crystal & symmetry & system & method & remark & result & measured \\
\hline
Tl2PbI4 & C2/m & - & HSE06 hybrid DFT & - & unit-cell parameter a 15.86 angstrom; lattice parameter b 4.641 angstrom; c-axis lattice parameter 10.05 angstrom; mass per unit volume 5.915 g/cm3; mean distance to the closest neighbouring atom 3.305 angstrom; conventional unit-cell parameter β 121.5 deg & - \\
Ba2ZrTiO6 & Fm-3m & ε_[111] = -0.75%, uniaxial & r2SCAN meta-GGA & - & static εr 113.6 & - \\
Ca2BiBr & R-3m & ε_[0001] = +2%, uniaxial & SOGGA11 & - & cell volume per atom 38.0 Å³/atom & - \\
MgZnSe2 & P3m1 & - & GGA-PBEsol & - & cell volume per atom 24.2 Å³/atom & - \\
C3Si5Ge8 & R3m & - & r2SCAN meta-GGA & - & mass per unit volume 4.405 g/cm3; mean distance to the closest neighbouring atom 2.176 angstrom; unit-cell parameter a 3.683 angstrom; c-axis lattice parameter 72.94 angstrom; C-site bond length averaged over the 4 nearest neighbours 2.158 angstrom & - \\
Hf4CN & Cmmm & - & r²SCAN+D3(BJ)-ATM & - & electronic density of states near the Fermi level (within about 0.2 eV) 0.415 states/eV per atom & - \\
WAlSeS3 & Amm2 & - & GGA-PBEsol & - & frequency of the highest optical mode at Γ in the computed cell 437.3 cm^-1 & - \\
Li2O (dilithium oxide) & P42/mnm & -3.6% biaxial strain parallel to (110) & HSE06 hybrid DFT & - & theoretical band-gap energy 5.03 eV & unstrained Li2O (Fm-3m): band gap 8.0 eV (single crystal) \\
CdB2SiO6 & R-3 & constrained to the CdB2GeO6 lattice & revPBE0 & - & theoretical minimum direct band gap 6.405 eV & - \\
ZnTe (zinc telluride) & F-43m & +4.5% shear deformation between [001] and [110] & DFT-LDA & without LO-TO splitting & ω_max(Γ) 192 cm^-1 & unstrained ZnTe (zinc blende, F-43m): highest zone-centre phonon 177 cm⁻¹ (single crystal, 300 K, off-resonance Raman) \\
VW & Fd-3m & - & GGA-PBEsol & - & cell volume per atom 14.3 Å³/atom & - \\
InGeSb & P3m1 & - & r2SCAN meta-GGA & - & electronic density of states near the Fermi level (within about 0.4 eV) 0.340 states/eV per atom; frequency of the highest optical mode at Γ in the computed cell 165.4 cm^-1 & - \\
SrCuH4 & I4/mcm & - & HSE06 hybrid DFT & - & theoretical band-gap energy 0.00 eV & - \\
Mg2SiO4 & Fd-3m & -3% uniaxial strain along [111] & PET-MAD-S 1.6 (machine-learned potential) & - & E_strain 8.802 meV/atom; tension-positive uniaxial stress -10.07 GPa & - \\
In2Ga4P3As3 & P3m1 & - & PET-OMat-S (machine-learned potential) & - & cell volume per atom 24.2 Å³/atom & - \\
RuB (ruthenium monoboride) & P63/mmc & - & SOGGA & - & theoretical band-gap energy 0.00 eV & - \\
FrCsKLaI6 & F-43m & - & r2SCAN meta-GGA & - & mass per unit volume 3.949 g/cm3; mean distance to the closest neighbouring atom 3.452 angstrom; unit-cell parameter a 12.96 angstrom; mean interatomic distance between francium and its 12 nearest neighbouring atoms 4.585 angstrom; mean interatomic distance between cesium and its 12 nearest neighbouring atoms 4.585 angstrom & - \\
AlB3N3As & Pm & - & HSE06 hybrid DFT & doubtful: it includes the strain energy of another functional's geometry & ΔEf -0.57 eV/atom & - \\
TaCu2Al & P4/mmm & - & DFT-LDA & - & ΘD (elastic) 370.6 K & - \\
Sr2CaO3 & P-3m1 & - & GGA-PBEsol & - & incompressibility 100 GPa & - \\
PbGe3Si & Imm2 & - & r2SCAN meta-GGA & - & lowest zone-center optical phonon frequency (negative if imaginary) 32.94 cm^-1 & - \\
AgGeNO & Pmmn & - & r2SCAN meta-GGA & - & theoretical band-gap energy 0.00 eV & - \\
Sr4O3 & P-43m & - & DFT-LDA & - & ΔEf -2.44 eV/atom & - \\
brownmillerite Sr2In2O5 & Ima2 & ε_[001] = +2%, uniaxial & HISS & - & theoretical minimum direct band gap 3.053 eV & - \\
TiSi2Se6 & P-31m & - & GGA-PBEsol & - & lowest zone-center optical phonon frequency (negative if imaginary) 91.96 cm^-1 & - \\
EuGe2-type barium silicide & - & ε_[11-20] = -2.4%, uniaxial & r2SCAN meta-GGA & - & electron-phonon coupling strength λ 0.342; electronic mean free path at T = 300 K 9.277 nm & - \\
SrPdO3 & C2/m & -1% biaxial strain parallel to (010) & HSE06 hybrid DFT & - & theoretical minimum direct band gap 3.485 eV & - \\
Cd5S2SeTe2 & R3m & - & GGA-PBEsol & - & G_Hill 14.82 GPa; VRH Young's modulus 40.38 GPa; elastic stiffness coefficient c11 69.76 GPa; elastic stiffness coefficient c12 40.79 GPa; elastic stiffness coefficient c13 35.20 GPa; elastic stiffness coefficient c33 78.88 GPa & - \\
BaPdLi2 & R-3m & constrained to the BaPdAg2 lattice & r²SCAN+SOC & - & electronic density of states near the Fermi level (within about 0.2 eV) 0.576 states/eV per atom; mean Fermi speed 3.722 10⁵ m/s & - \\
LaBiO4 & I41/a & on the lattice of LaSbO4 & r2SCAN meta-GGA & - & theoretical band-gap energy 1.70 eV & - \\
Na2BaSnO4 & I-42m & - & r2SCAN meta-GGA & - & mh* (harmonic average over directions) 1.708 m_0; frequency of the highest optical mode at Γ in the computed cell 638.1 cm^-1 & - \\
rock-salt indium(II) telluride & - & +1.2% biaxial strain parallel to (111) & r2SCAN meta-GGA & - & cell volume per atom 30.5 Å³/atom & unstrained InTe (Fm-3m): volume 29.22 Å³/atom (diffraction) \\